Calculated properties

Experimentally, Pb5S2I6 (C2/m) has a = 14.338, b = 4.437, c = 14.552 Å (single crystal, single-crystal X-ray diffraction, on the paper's own axes). Within PBE+D3, Pb5S2I6 (space group C2/m, No. 12) is found to have a lattice constant a of 14.309 Å, a unit-cell parameter b of 4.436 Å, a unit cell dimension c of 14.609 Å and a lattice parameter β of 97.93 degrees.